Computed values

MoWY2Si2C (space group Cm, #8) / PBEsol / calculated energy gap 0.00 eV
Ru2Ge3 (space group C2/c, #15) / mBEEF (remark: doubtful: it includes the strain energy of another functional's geometry) / E_f -0.27 eV atom⁻¹
MgGeO3 ilmenite, +1% strain applied along the [0001] axis / PET-OMAD-S (machine-learned potential) / mean atomic volume 9.9 Å^3/atom [experiment: unstrained MgGeO3 (R-3): volume 9.67 Å³/atom (diffraction)]
Ti2PtNiSi2 (space group R3m) / HSE06 / E_onset (α = 10 μm⁻¹) 1.970 eV / R(589 nm) 50.66 % / refractive index at 589 nm 5.763 / extinction coefficient k at 589 nm 0.992 / refractive index at 193 nm 1.895 / extinction coefficient k at 193 nm 2.203